Relaxed structures from a DFT study of interstitial W in Bi2Te3 (R-3m)

They can include metastable forms and reference structures, such as a clean host or a free molecule. Learned potentials proposed many of the starting structures, and made any amorphous part.

A periodic cell (Bi20Te30W, charge +4, atomic moments summing to 1.8 μB), relaxed in r2SCAN+rVV10:
51
Lattice="-10.9873 3.8061 0 -2.1975 6.3435 -10.4599 -2.1975 -8.8809 -10.4599" pbc="T T T"
Bi -13.171 -0.025 -18.887
Bi -8.772 -0.046 -18.799
Te -13.227 2.514 -17.176
Te -11.006 -1.286 -17.083
Te -6.62 -1.323 -17.072
Te -11.043 1.278 -14.362
Te -13.187 -2.547 -14.314
Te -8.832 -2.494 -14.317
Te -4.41 -2.456 -14.33
Te -13.142 5.084 -14.298
Te -6.599 1.474 -14.186
Te -8.611 5.034 -14.173
Bi -6.62 -3.755 -12.613
Bi -13.286 -0.01 -12.649
Bi -8.953 -0.033 -12.571
Bi -11.02 3.695 -12.601
Bi -11.024 -3.798 -12.504
Bi -4.324 0.009 -12.489
Bi -13.075 7.469 -12.456
Bi -6.532 3.859 -12.17
Te -4.444 -5.156 -10.575
Te -6.653 -1.24 -10.577
Te -13.174 2.537 -10.567
Te -8.773 -5.083 -10.491
Te -11.017 -1.25 -10.465
Te -10.979 6.306 -10.472
Te -8.83 2.516 -10.376
Te -4.361 2.479 -10.355
Te -2.238 6.337 -10.44
Te -6.566 6.403 -10.355
Bi -4.484 -2.647 -8.772
Bi -2.285 -6.535 -8.503
Bi -8.919 -2.421 -8.466
Bi -6.698 1.238 -8.446
Bi -2.052 1.283 -8.364
Bi -10.995 1.35 -8.324
Bi -4.391 5.003 -8.323
Bi -8.711 5.057 -8.284
Te -4.411 -0.216 -6.756
Te -2.408 -3.778 -6.747
Te -6.556 -3.725 -6.67
Te -8.863 -0.029 -6.634
Te -6.6 3.7 -6.606
Te -2.179 3.742 -6.619
Te -10.957 3.775 -6.57
W -4.415 -2.518 -5.237
Te -4.389 2.564 -3.871
Te -2.253 -1.363 -3.805
Te -8.77 2.538 -3.75
Bi -2.242 1.276 -2.152
Bi -6.522 1.442 -1.969

A periodic cell (Bi20Te30W, charge +2, atomic moments summing to 3.3 μB), relaxed in r2SCAN+rVV10:
51
Lattice="-10.9873 3.8061 0 -2.1975 6.3435 -10.4599 -2.1975 -8.8809 -10.4599" pbc="T T T"
Te -4.413 -2.526 -20.885
Bi -13.169 -0.023 -18.873
Bi -8.763 -0.05 -18.837
Te -13.222 2.513 -17.158
Te -10.984 -1.278 -17.092
Te -6.617 -1.321 -17.092
Te -13.178 -2.527 -14.296
Te -8.799 -2.482 -14.298
Te -4.376 -2.446 -14.292
Te -11.007 1.306 -14.327
Te -13.14 5.116 -14.281
Te -6.57 1.391 -14.203
Te -8.656 5.061 -14.218
Bi -6.586 -3.75 -12.58
Bi -13.219 -0.007 -12.595
Bi -10.987 3.738 -12.558
Bi -10.998 -3.783 -12.511
Bi -8.892 -0.003 -12.546
Bi -4.326 0.023 -12.472
Bi -13.095 7.532 -12.499
Bi -6.541 3.856 -12.284
Te -8.766 -5.083 -10.5
Te -4.411 -5.11 -10.539
Te -11.008 -1.253 -10.464
Te -6.638 -1.237 -10.528
Te -13.151 2.549 -10.526
Te -10.959 6.329 -10.461
Te -8.817 2.526 -10.399
Te -4.343 2.508 -10.398
Te -6.569 6.38 -10.386
Bi -4.442 -2.586 -8.641
Bi -2.263 -6.494 -8.486
Bi -6.655 1.247 -8.453
Bi -8.872 -2.455 -8.429
Bi -10.981 1.337 -8.367
Bi -2.09 1.272 -8.381
Bi -4.394 5.02 -8.347
Bi -8.748 5.082 -8.332
Te -6.541 -3.762 -6.66
Te -2.326 -3.789 -6.708
Te -4.409 -0.121 -6.723
Te -8.828 -0.042 -6.644
Te -6.603 3.717 -6.636
Te -10.961 3.769 -6.6
Te -2.183 3.75 -6.627
W -4.393 -2.537 -5.232
Te -2.246 -1.312 -3.804
Te -8.747 2.566 -3.771
Te -4.364 2.591 -3.836
Bi -2.217 1.322 -2.09
Bi -6.521 1.424 -1.98

A periodic cell (Bi20Te30W), relaxed in r2SCAN+rVV10 with forces of up to 0.14 eV/Å left:
51
Lattice="-10.9873 3.8061 0 -2.1975 6.3435 -10.4599 -2.1975 -8.8809 -10.4599" pbc="T T T"
Bi -13.174 -0.03 -18.921
Bi -8.77 0.005 -18.888
Te -13.216 2.499 -17.194
Te -10.996 -1.26 -17.127
Te -6.603 -1.286 -17.128
Te -8.802 2.522 -16.978
Te -13.182 -2.54 -14.296
Te -4.395 -2.469 -14.293
Te -8.777 -2.427 -14.297
Te -11.034 1.326 -14.295
Te -8.563 4.936 -14.257
Te -13.125 5.071 -14.261
Te -6.533 1.546 -14.225
Bi -13.209 -0.018 -12.583
Bi -13.177 7.552 -12.56
Bi -10.985 -3.77 -12.528
Bi -6.604 -3.75 -12.549
Bi -4.338 0.026 -12.491
Bi -8.81 0.062 -12.539
Bi -10.99 3.744 -12.473
Bi -6.501 3.893 -12.282
Te -4.423 -5.158 -10.585
Te -8.77 -5.098 -10.514
Te -10.967 -1.259 -10.519
Te -6.612 -1.207 -10.487
Te -13.172 2.539 -10.514
Te -11.031 6.343 -10.507
Te -8.803 2.547 -10.394
Te -4.334 2.481 -10.375
Te -6.595 6.42 -10.366
Bi -2.237 -6.442 -8.495
Bi -4.372 -2.65 -8.38
Bi -8.775 -2.537 -8.433
Bi -6.585 1.169 -8.399
Bi -10.968 1.272 -8.365
Bi -4.401 5.046 -8.373
Bi -2.188 1.249 -8.309
Bi -8.77 5.062 -8.339
Te -2.231 -3.895 -6.635
Te -8.807 -0.084 -6.641
Te -10.989 3.719 -6.602
Te -6.608 3.756 -6.649
Te -2.184 3.775 -6.643
Te -4.459 0.109 -6.399
W -4.412 -2.464 -5.549
Te -2.312 -1.332 -3.948
Te -8.768 2.554 -3.808
Te -4.385 2.634 -3.821
Bi -6.576 1.32 -2.092
Bi -2.249 1.318 -2.048
Te -0.018 0.009 -0.034

A periodic cell (Bi20Te30W, atomic moments summing to 1.6 μB), relaxed in r2SCAN+rVV10:
51
Lattice="-10.9873 3.8061 0 -2.1975 6.3435 -10.4599 -2.1975 -8.8809 -10.4599" pbc="T T T"
Bi -13.174 -0.014 -18.902
Bi -8.77 -0.027 -18.867
Te -13.22 2.504 -17.174
Te -10.997 -1.272 -17.111
Te -6.617 -1.31 -17.11
Te -13.182 -2.544 -14.288
Te -8.776 -2.453 -14.277
Te -4.383 -2.49 -14.281
Te -10.994 1.317 -14.287
Te -6.562 1.545 -14.257
Te -13.129 5.071 -14.256
Bi -13.206 -0.009 -12.583
Bi -13.175 7.551 -12.555
Bi -10.991 -3.792 -12.524
Bi -6.597 -3.747 -12.522
Bi -8.817 0.031 -12.517
Bi -4.357 0.017 -12.498
Bi -10.965 3.766 -12.51
Bi -6.541 3.891 -12.309
Te -4.41 -5.17 -10.565
Te -8.773 -5.103 -10.499
Te -10.973 -1.287 -10.486
Te -6.587 -1.222 -10.454
Te -13.156 2.539 -10.531
Te -11.015 6.345 -10.487
Te -2.218 6.332 -10.477
Te -8.802 2.529 -10.402
Te -4.35 2.494 -10.423
Te -6.604 6.402 -10.37
Bi -2.24 -6.441 -8.488
Bi -4.343 -2.635 -8.411
Bi -8.798 -2.493 -8.424
Bi -6.585 1.211 -8.417
Bi -11.025 1.252 -8.361
Bi -4.403 5.046 -8.384
Bi -2.182 1.256 -8.349
Bi -8.787 5.059 -8.341
Te -2.195 3.766 -6.66
Te -2.216 -3.939 -6.565
Te -6.589 -3.802 -6.599
Te -8.811 -0.066 -6.646
Te -11.017 3.717 -6.615
Te -6.612 3.741 -6.648
Te -4.449 0.167 -6.418
W -4.373 -2.452 -5.581
Te -6.38 -1.324 -3.852
Te -2.314 -1.321 -3.946
Te -8.754 2.547 -3.805
Te -4.375 2.644 -3.793
Bi -6.558 1.338 -2.065
Bi -2.243 1.322 -2.036

A periodic cell (Bi20Te30W, charge -2), relaxed in r2SCAN+rVV10 with forces of up to 0.12 eV/Å left:
51
Lattice="-10.9873 3.8061 0 -2.1975 6.3435 -10.4599 -2.1975 -8.8809 -10.4599" pbc="T T T"
Bi -13.192 -0.072 -18.885
Bi -8.74 0.085 -18.907
Te -6.586 -1.277 -17.176
Te -13.215 2.512 -17.208
Te -10.967 -1.27 -17.133
Te -4.431 -2.474 -14.376
Te -10.994 1.35 -14.371
Te -13.172 -2.513 -14.296
Te -8.781 -2.513 -14.331
Te -6.728 1.364 -14.317
Te -13.197 5.145 -14.335
Bi -8.845 -0.032 -12.573
Bi -4.452 0.038 -12.615
Bi -13.213 0.099 -12.637
Bi -10.951 3.803 -12.56
Bi -6.59 -3.772 -12.536
Bi -10.971 -3.745 -12.499
Bi -13.123 7.56 -12.527
Bi -6.681 3.715 -12.387
Te -2.318 -1.237 -10.704
Te -11.037 -1.302 -10.606
Te -6.625 -1.229 -10.552
Te -8.78 -5.055 -10.486
Te -4.379 -4.983 -10.51
Te -4.441 2.518 -10.511
Te -2.196 -8.859 -10.445
Te -8.924 2.484 -10.426
Te -10.958 6.292 -10.443
Te -6.55 6.307 -10.403
Bi -2.171 -6.415 -8.553
Bi -8.789 -2.492 -8.457
Bi -6.74 1.217 -8.505
Bi -11.354 1.261 -8.366
Bi -4.364 4.984 -8.362
Bi -4.053 -2.377 -8.281
Bi -2.203 1.011 -8.334
Bi -8.78 5.095 -8.34
Te -6.594 -3.758 -6.735
Te -8.915 0.007 -6.719
Te -6.586 3.678 -6.675
Te -2.16 3.694 -6.676
Te -4.337 0.117 -6.478
W -1.891 -1.248 -6.4
Te -2.288 -3.985 -6.26
Te -10.725 3.88 -6.041
Te -6.583 -1.227 -3.805
Te -4.351 2.592 -3.763
Te -2.276 -1.263 -3.734
Te -8.69 2.475 -3.736
Bi -6.559 1.205 -1.989
Bi -2.171 1.37 -1.998

A periodic cell (Bi20Te30W, charge -2, atomic moments summing to 1.6 μB), relaxed in r2SCAN+rVV10:
51
Lattice="-10.9873 3.8061 0 -2.1975 6.3435 -10.4599 -2.1975 -8.8809 -10.4599" pbc="T T T"
Bi -13.195 -0.079 -18.872
Bi -8.748 0.076 -18.892
Te -6.583 -1.298 -17.154
Te -13.209 2.524 -17.202
Te -10.957 -1.267 -17.128
Te -4.427 -2.479 -14.377
Te -10.991 1.342 -14.37
Te -13.168 -2.51 -14.297
Te -8.78 -2.523 -14.32
Te -6.701 1.353 -14.32
Te -13.146 5.126 -14.316
Bi -8.825 -0.027 -12.574
Bi -4.452 0.024 -12.611
Bi -13.202 0.059 -12.645
Bi -10.961 3.801 -12.581
Bi -13.142 7.567 -12.554
Bi -6.591 -3.785 -12.545
Bi -10.977 -3.738 -12.484
Bi -6.669 3.732 -12.392
Te -2.307 -1.234 -10.685
Te -11.022 -1.276 -10.583
Te -6.63 -1.221 -10.579
Te -8.771 -5.063 -10.48
Te -4.376 -4.986 -10.506
Te -4.429 2.534 -10.548
Te -13.165 -5.05 -10.431
Te -8.883 2.508 -10.435
Te -10.979 6.292 -10.429
Te -6.55 6.302 -10.397
Bi -2.187 -6.392 -8.514
Bi -6.711 1.24 -8.533
Bi -8.78 -2.493 -8.444
Bi -11.331 1.304 -8.36
Bi -4.364 4.996 -8.365
Bi -4.116 -2.331 -8.294
Bi -2.251 0.957 -8.303
Bi -8.809 5.077 -8.333
Te -6.586 -3.776 -6.723
Te -8.887 0.024 -6.745
Te -6.586 3.699 -6.685
Te -2.156 3.693 -6.668
Te -4.472 0.087 -6.453
W -2 -1.272 -6.441
Te -2.184 -4.021 -6.292
Te -10.69 3.841 -6.143
Te -6.584 -1.229 -3.816
Te -4.36 2.57 -3.763
Te -2.26 -1.211 -3.723
Te -8.679 2.487 -3.731
Bi -6.583 1.212 -1.979
Bi -2.189 1.402 -1.949

A periodic cell (Bi20Te30W, charge -4), relaxed in r2SCAN+rVV10 with forces of up to 0.12 eV/Å left:
51
Lattice="-10.9873 3.8061 0 -2.1975 6.3435 -10.4599 -2.1975 -8.8809 -10.4599" pbc="T T T"
Bi -13.241 -0.047 -18.873
Bi -8.724 0.122 -18.946
Te -13.227 2.608 -17.254
Te -10.975 -1.28 -17.182
Te -6.552 -1.158 -17.224
Te -10.974 1.367 -14.464
Te -13.17 -2.634 -14.442
Te -8.787 -2.505 -14.368
Te -4.455 -2.459 -14.41
Te -6.733 1.325 -14.295
Te -13.099 5.148 -14.223
Bi -13.178 0.012 -12.798
Bi -10.998 -3.812 -12.6
Bi -8.856 -0.025 -12.605
Bi -4.431 0.037 -12.587
Bi -10.898 3.8 -12.592
Bi -6.599 -3.733 -12.531
Bi -13.127 7.658 -12.411
Bi -6.704 3.71 -12.314
Te -13.171 2.446 -10.884
Te -10.996 -1.372 -10.739
Te -4.341 -4.938 -10.584
Te -6.674 -1.178 -10.622
Te -8.797 -5.053 -10.511
Te -4.446 2.558 -10.538
Te -13.172 -4.958 -10.423
Te -11.006 6.223 -10.372
Te -6.553 6.313 -10.405
Te -8.784 2.407 -10.34
Bi -2.09 -5.957 -8.483
Bi -8.753 -2.496 -8.466
Bi -3.972 -2.165 -8.5
Bi -11.612 1.082 -8.414
Bi -6.51 1.079 -8.358
Bi -8.811 5.008 -8.358
Bi -2.536 0.747 -8.313
Bi -4.321 5.096 -8.329
Te -6.503 -3.718 -6.841
Te -8.872 -0.046 -6.75
Te -6.56 3.69 -6.677
Te -2.186 3.721 -6.7
W -2.135 -1.364 -6.363
Te -10.817 3.624 -6.188
Te -4.355 0.196 -5.956
Te -2.292 -3.926 -5.88
Te -6.539 -1.21 -3.812
Te -8.689 2.409 -3.785
Te -4.383 2.617 -3.731
Te -2.237 -1.224 -3.596
Bi -6.592 1.212 -1.956
Bi -2.163 1.417 -1.964

A periodic cell (Bi20Te30W, charge -4, atomic moments summing to 1.5 μB), relaxed in r2SCAN+rVV10 with forces of up to 0.12 eV/Å left:
51
Lattice="-10.9873 3.8061 0 -2.1975 6.3435 -10.4599 -2.1975 -8.8809 -10.4599" pbc="T T T"
Bi -13.246 -0.036 -18.876
Bi -8.748 0.122 -18.944
Te -10.974 -1.255 -17.173
Te -6.586 -1.216 -17.201
Te -13.236 2.582 -17.237
Te -13.19 -2.604 -14.425
Te -8.808 -2.499 -14.363
Te -4.445 -2.474 -14.429
Te -10.965 1.377 -14.436
Te -6.695 1.361 -14.349
Te -13.052 5.142 -14.208
Bi -13.18 0.03 -12.777
Bi -11.015 -3.766 -12.559
Bi -6.607 -3.736 -12.574
Bi -8.835 -0.022 -12.593
Bi -4.43 0.045 -12.61
Bi -10.892 3.785 -12.55
Bi -6.689 3.69 -12.352
Bi -13.134 7.644 -12.404
Te -13.22 2.459 -10.847
Te -11.032 -1.305 -10.665
Te -4.366 -4.963 -10.603
Te -6.651 -1.207 -10.631
Te -8.793 -5.038 -10.511
Te -4.439 2.523 -10.545
Te -2.207 -8.782 -10.413
Te -10.99 6.252 -10.385
Te -6.556 6.306 -10.398
Te -8.777 2.406 -10.328
Bi -2.238 -6.148 -8.463
Bi -8.774 -2.49 -8.486
Bi -3.983 -2.216 -8.483
Bi -6.533 1.058 -8.387
Bi -11.488 1.227 -8.358
Bi -2.469 0.783 -8.327
Bi -8.826 5.028 -8.332
Bi -4.358 5.026 -8.346
Te -6.502 -3.704 -6.848
Te -8.864 -0.023 -6.742
Te -6.574 3.676 -6.687
Te -2.176 3.691 -6.709
W -2.134 -1.324 -6.378
Te -10.818 3.753 -6.131
Te -2.041 -3.976 -6.02
Te -4.37 0.212 -6
Te -6.564 -1.229 -3.802
Te -8.699 2.447 -3.755
Te -4.384 2.599 -3.767
Te -2.247 -1.272 -3.632
Bi -6.594 1.212 -1.962
Bi -2.211 1.416 -1.963

A periodic cell (Bi20Te30W, charge -3, atomic moments summing to 0.8 μB), relaxed in r2SCAN+rVV10:
51
Lattice="-10.9873 3.8061 0 -2.1975 6.3435 -10.4599 -2.1975 -8.8809 -10.4599" pbc="T T T"
Bi -13.225 -0.071 -18.857
Bi -8.775 0.138 -18.905
Te -13.258 2.555 -17.259
Te -6.615 -1.212 -17.184
Te -10.981 -1.282 -17.144
Te -13.197 -2.574 -14.371
Te -8.833 -2.521 -14.395
Te -4.478 -2.471 -14.432
Te -11.032 1.402 -14.441
Te -6.663 1.379 -14.359
Te -13.098 5.12 -14.28
Te -8.799 5.117 -14.233
Bi -13.224 0.048 -12.741
Bi -8.869 -0.004 -12.672
Bi -4.449 0.033 -12.654
Bi -6.661 -3.705 -12.571
Bi -11.013 -3.756 -12.522
Bi -10.917 3.761 -12.506
Bi -13.1 7.506 -12.488
Bi -6.675 3.719 -12.368
Te -2.269 -1.359 -10.758
Te -6.746 -1.196 -10.729
Te -4.413 -4.933 -10.552
Te -11.061 -1.241 -10.643
Te -4.454 2.533 -10.561
Te -13.177 -5.054 -10.45
Te -8.816 -5.044 -10.495
Te -8.8 2.446 -10.449
Te -6.556 6.303 -10.379
Te -11.007 6.226 -10.344
Bi -2.243 -6.332 -8.591
Bi -8.81 -2.458 -8.486
Bi -4.21 -1.98 -8.421
Bi -11.304 1.346 -8.4
Bi -6.102 0.742 -8.335
Bi -2.427 0.883 -8.288
Bi -8.74 4.991 -8.309
Bi -4.401 5.005 -8.289
Te -6.578 -3.68 -6.802
Te -8.771 0.005 -6.806
Te -6.55 3.666 -6.671
Te -2.191 3.69 -6.654
Te -2.129 -3.973 -6.376
W -2.092 -1.265 -6.417
Te -10.751 3.728 -6.115
Te -4.283 0.24 -5.849
Te -8.679 2.471 -3.722
Te -4.405 2.602 -3.681
Te -2.179 -1.271 -3.644
Bi -6.603 1.202 -1.909
Bi -2.194 1.437 -1.918

A periodic cell (Bi20Te30W, charge -3, atomic moments summing to 2.2 μB), relaxed in r2SCAN+rVV10 with forces of up to 0.11 eV/Å left:
51
Lattice="-10.9873 3.8061 0 -2.1975 6.3435 -10.4599 -2.1975 -8.8809 -10.4599" pbc="T T T"
Bi -13.2 -0.07 -18.883
Bi -8.729 0.094 -18.902
Te -6.568 -1.279 -17.165
Te -13.215 2.528 -17.211
Te -10.953 -1.27 -17.14
Te -4.429 -2.51 -14.387
Te -10.973 1.346 -14.393
Te -13.158 -2.561 -14.339
Te -8.779 -2.524 -14.328
Te -6.701 1.352 -14.343
Te -13.143 5.155 -14.304
Bi -13.191 0.055 -12.686
Bi -8.826 -0.036 -12.576
Bi -4.449 0.046 -12.626
Bi -10.963 3.798 -12.592
Bi -10.977 -3.753 -12.501
Bi -6.584 -3.791 -12.549
Bi -13.156 7.632 -12.49
Bi -6.695 3.71 -12.393
Te -2.293 -1.283 -10.75
Te -11.03 -1.288 -10.595
Te -6.626 -1.232 -10.587
Te -4.456 2.525 -10.568
Te -8.767 -5.06 -10.472
Te -4.362 -4.996 -10.547
Te -2.19 -8.842 -10.422
Te -8.846 2.467 -10.412
Te -10.994 6.261 -10.407
Te -6.547 6.301 -10.389
Bi -2.211 -6.338 -8.489
Bi -8.781 -2.491 -8.465
Bi -6.655 1.153 -8.488
Bi -4.028 -2.351 -8.363
Bi -11.376 1.324 -8.372
Bi -4.365 4.984 -8.357
Bi -2.351 0.956 -8.324
Bi -8.809 5.065 -8.327
Te -6.542 -3.738 -6.774
Te -8.902 0.019 -6.746
Te -6.585 3.688 -6.687
Te -2.15 3.665 -6.685
W -2.054 -1.227 -6.414
Te -2.13 -3.937 -6.202
Te -4.418 0.195 -6.224
Te -10.756 3.839 -6.09
Te -6.598 -1.214 -3.83
Te -4.37 2.558 -3.79
Te -2.274 -1.241 -3.697
Te -8.685 2.475 -3.736
Bi -6.58 1.202 -1.981
Bi -2.194 1.399 -1.962

A periodic cell (Bi20Te30W, charge -1, atomic moments summing to 0.8 μB), relaxed in r2SCAN+rVV10 with forces of up to 0.15 eV/Å left:
51
Lattice="-10.9873 3.8061 0 -2.1975 6.3435 -10.4599 -2.1975 -8.8809 -10.4599" pbc="T T T"
Bi -13.184 -0.082 -18.872
Bi -8.749 0.081 -18.891
Te -6.584 -1.293 -17.17
Te -13.217 2.507 -17.205
Te -10.96 -1.275 -17.117
Te -4.426 -2.483 -14.379
Te -10.982 1.35 -14.371
Te -13.171 -2.488 -14.296
Te -8.771 -2.517 -14.339
Te -6.693 1.355 -14.325
Te -13.165 5.121 -14.338
Bi -8.832 -0.038 -12.583
Bi -4.464 0.016 -12.612
Bi -13.197 0.092 -12.635
Bi -10.971 3.81 -12.582
Bi -13.132 7.54 -12.561
Bi -6.597 -3.773 -12.545
Bi -10.963 -3.741 -12.504
Bi -6.684 3.726 -12.408
Te -2.31 -1.249 -10.687
Te -11.027 -1.3 -10.601
Te -6.613 -1.24 -10.551
Te -8.783 -5.063 -10.48
Te -4.383 -4.984 -10.511
Te -4.444 2.537 -10.538
Te -13.171 -5.055 -10.433
Te -8.892 2.484 -10.417
Te -10.98 6.278 -10.418
Te -6.554 6.312 -10.399
Bi -2.192 -6.455 -8.568
Bi -8.791 -2.498 -8.454
Bi -6.723 1.225 -8.542
Bi -11.331 1.282 -8.379
Bi -4.366 4.978 -8.357
Bi -4.072 -2.379 -8.275
Bi -2.27 1.006 -8.338
Bi -8.768 5.089 -8.327
Te -6.587 -3.763 -6.722
Te -8.906 0.025 -6.744
Te -6.582 3.68 -6.674
Te -2.164 3.677 -6.663
W -1.932 -1.208 -6.412
Te -4.425 0.098 -6.427
Te -2.201 -3.972 -6.32
Te -10.74 3.911 -6.032
Te -6.594 -1.223 -3.81
Te -4.365 2.591 -3.76
Te -2.256 -1.228 -3.703
Te -8.694 2.48 -3.741
Bi -6.568 1.212 -1.981
Bi -2.184 1.416 -1.968

A periodic cell (Bi20Te30W, charge -1, atomic moments summing to 2.4 μB), relaxed in r2SCAN+rVV10 with forces of up to 0.11 eV/Å left:
51
Lattice="-10.9873 3.8061 0 -2.1975 6.3435 -10.4599 -2.1975 -8.8809 -10.4599" pbc="T T T"
Bi -13.179 -0.005 -18.877
Bi -8.768 -0.024 -18.866
Te -13.223 2.524 -17.158
Te -10.987 -1.263 -17.101
Te -6.608 -1.296 -17.107
Te -8.791 2.533 -17.059
Te -13.179 -2.562 -14.281
Te -8.777 -2.458 -14.268
Te -4.388 -2.489 -14.267
Te -11.004 1.32 -14.276
Te -6.562 1.533 -14.272
Te -13.136 5.103 -14.243
Bi -13.206 -0.012 -12.573
Bi -10.989 -3.797 -12.514
Bi -6.597 -3.769 -12.506
Bi -8.817 0.036 -12.514
Bi -4.36 0.026 -12.5
Bi -10.987 3.799 -12.503
Bi -13.181 7.603 -12.536
Bi -6.538 3.899 -12.336
Te -4.408 -5.188 -10.57
Te -8.786 -5.102 -10.479
Te -10.977 -1.274 -10.486
Te -6.594 -1.23 -10.453
Te -13.157 2.548 -10.515
Te -2.209 6.346 -10.458
Te -11.003 6.353 -10.451
Te -8.791 2.544 -10.415
Te -4.353 2.506 -10.42
Te -6.598 6.39 -10.375
Bi -2.225 -6.421 -8.479
Bi -4.338 -2.658 -8.456
Bi -8.797 -2.53 -8.454
Bi -6.594 1.211 -8.409
Bi -10.983 1.27 -8.376
Bi -8.804 5.081 -8.35
Bi -4.406 5.051 -8.372
Bi -2.188 1.245 -8.343
Te -8.812 -0.073 -6.655
Te -2.196 3.768 -6.651
Te -2.204 -3.897 -6.6
Te -11.011 3.729 -6.609
Te -6.615 3.744 -6.648
Te -4.452 0.161 -6.429
W -4.38 -2.469 -5.613
Te -2.32 -1.336 -3.984
Te -6.379 -1.355 -3.889
Te -8.749 2.542 -3.788
Te -4.381 2.611 -3.778
Bi -6.574 1.281 -2.071
Bi -2.229 1.283 -2.053

A periodic cell (Bi20Te30W, charge +1, atomic moments summing to 0.9 μB), relaxed in r2SCAN+rVV10:
51
Lattice="-10.9873 3.8061 0 -2.1975 6.3435 -10.4599 -2.1975 -8.8809 -10.4599" pbc="T T T"
Bi -13.175 -0.02 -18.913
Bi -8.77 -0.034 -18.89
Te -13.217 2.498 -17.182
Te -11.006 -1.27 -17.122
Te -6.61 -1.301 -17.123
Te -8.793 2.526 -17.049
Te -13.182 -2.537 -14.305
Te -4.384 -2.472 -14.287
Te -8.777 -2.444 -14.283
Te -11.002 1.303 -14.277
Te -8.573 5.006 -14.269
Te -13.12 5.059 -14.266
Te -6.564 1.519 -14.225
Bi -13.213 -0.014 -12.593
Bi -13.162 7.538 -12.568
Bi -10.997 -3.782 -12.53
Bi -6.593 -3.734 -12.538
Bi -8.836 0.026 -12.505
Bi -4.329 0.02 -12.485
Bi -10.97 3.749 -12.491
Bi -6.527 3.872 -12.291
Te -4.415 -5.179 -10.577
Te -8.774 -5.103 -10.525
Te -10.974 -1.278 -10.494
Te -13.161 2.543 -10.53
Te -11.03 6.35 -10.506
Te -6.587 -1.219 -10.444
Te -8.799 2.535 -10.391
Te -4.352 2.494 -10.401
Te -6.603 6.409 -10.377
Bi -2.249 -6.463 -8.5
Bi -4.348 -2.667 -8.406
Bi -8.8 -2.486 -8.407
Bi -6.581 1.197 -8.408
Bi -4.408 5.044 -8.372
Bi -10.987 1.287 -8.349
Bi -2.183 1.255 -8.344
Bi -8.774 5.063 -8.338
Te -2.19 3.773 -6.655
Te -2.221 -3.93 -6.6
Te -8.812 -0.059 -6.635
Te -11.011 3.734 -6.607
Te -6.617 3.763 -6.647
Te -4.44 0.151 -6.396
W -4.389 -2.468 -5.571
Te -2.315 -1.341 -3.928
Te -8.767 2.558 -3.816
Te -4.375 2.668 -3.809
Bi -2.241 1.325 -2.053
Bi -6.557 1.364 -2.073
Te -0.028 0.003 -0.035

A periodic cell (Bi20Te30W, charge +1, atomic moments summing to 2.5 μB), relaxed in r2SCAN+rVV10 with forces of up to 0.11 eV/Å left:
51
Lattice="-10.9873 3.8061 0 -2.1975 6.3435 -10.4599 -2.1975 -8.8809 -10.4599" pbc="T T T"
Te -4.413 -2.531 -20.905
Bi -8.776 -0.059 -18.862
Bi -13.176 -0.016 -18.884
Te -13.217 2.504 -17.166
Te -10.997 -1.282 -17.101
Te -6.621 -1.318 -17.102
Te -8.818 2.526 -17.07
Te -13.177 -2.529 -14.295
Te -8.78 -2.462 -14.288
Te -4.379 -2.474 -14.284
Te -10.984 1.307 -14.277
Te -6.556 1.477 -14.274
Te -8.602 5.044 -14.265
Te -13.131 5.083 -14.249
Bi -13.208 -0.006 -12.59
Bi -10.994 -3.781 -12.527
Bi -6.597 -3.751 -12.543
Bi -8.814 0.011 -12.519
Bi -4.362 0.007 -12.48
Bi -10.984 3.753 -12.507
Bi -13.156 7.539 -12.544
Bi -6.537 3.865 -12.348
Te -4.408 -5.159 -10.563
Te -8.771 -5.094 -10.498
Te -10.979 -1.274 -10.467
Te -6.579 -1.255 -10.453
Te -13.158 2.536 -10.514
Te -10.996 6.346 -10.482
Te -8.795 2.529 -10.408
Te -4.35 2.51 -10.416
Te -6.598 6.383 -10.393
Bi -2.245 -6.476 -8.492
Bi -4.356 -2.659 -8.418
Bi -8.823 -2.476 -8.435
Bi -6.624 1.234 -8.438
Bi -11.017 1.277 -8.369
Bi -2.144 1.268 -8.375
Bi -4.402 5.035 -8.374
Bi -8.785 5.062 -8.341
Te -6.617 3.728 -6.65
Te -2.193 3.765 -6.65
Te -2.203 -3.919 -6.564
Te -8.816 -0.058 -6.647
Te -11.005 3.738 -6.615
Te -4.433 0.133 -6.528
W -4.383 -2.424 -5.539
Te -2.287 -1.297 -3.922
Te -8.767 2.567 -3.797
Te -4.375 2.636 -3.806
Bi -2.24 1.347 -2.042
Bi -6.557 1.385 -2.033

A periodic cell (Bi20Te30W, charge +3, atomic moments summing to 2.5 μB), relaxed in r2SCAN+rVV10:
51
Lattice="-10.9873 3.8061 0 -2.1975 6.3435 -10.4599 -2.1975 -8.8809 -10.4599" pbc="T T T"
Bi -13.178 -0.031 -18.882
Bi -8.771 -0.072 -18.849
Te -13.221 2.502 -17.165
Te -11.007 -1.294 -17.095
Te -6.627 -1.344 -17.096
Te -13.187 -2.533 -14.301
Te -8.819 -2.492 -14.302
Te -4.396 -2.463 -14.312
Te -11.015 1.286 -14.337
Te -13.144 5.083 -14.295
Te -6.584 1.389 -14.198
Te -8.662 5.06 -14.215
Bi -6.609 -3.754 -12.587
Bi -13.259 -0.002 -12.625
Bi -10.999 3.723 -12.582
Bi -11.019 -3.796 -12.511
Bi -8.919 -0.025 -12.547
Bi -4.322 0.011 -12.475
Bi -13.112 7.494 -12.49
Bi -6.572 3.82 -12.279
Te -8.776 -5.088 -10.493
Te -4.426 -5.139 -10.548
Te -11.005 -1.272 -10.451
Te -6.638 -1.241 -10.536
Te -13.168 2.536 -10.543
Te -10.995 6.324 -10.482
Te -8.832 2.518 -10.39
Te -4.377 2.486 -10.396
Te -2.236 6.336 -10.443
Te -6.586 6.39 -10.385
Bi -4.443 -2.576 -8.654
Bi -2.276 -6.522 -8.49
Bi -6.689 1.232 -8.458
Bi -8.886 -2.442 -8.442
Bi -11.004 1.326 -8.351
Bi -2.093 1.271 -8.388
Bi -4.402 5.004 -8.346
Bi -8.74 5.055 -8.31
Te -6.557 -3.773 -6.658
Te -2.353 -3.816 -6.715
Te -4.423 -0.14 -6.734
Te -8.857 -0.031 -6.64
Te -6.616 3.708 -6.627
Te -2.192 3.738 -6.631
Te -10.985 3.764 -6.601
W -4.409 -2.547 -5.237
Te -2.258 -1.325 -3.813
Te -8.779 2.552 -3.769
Te -4.385 2.596 -3.837
Bi -2.241 1.319 -2.089
Bi -6.54 1.426 -1.986
